How well do first-principles methods describe C17H22N2O2 (P1)?

Volume
- measured: 8.79 Å³/atom (293 K, diffraction)
- calculated, r2SCAN+rVV10: 8.24 Å³/atom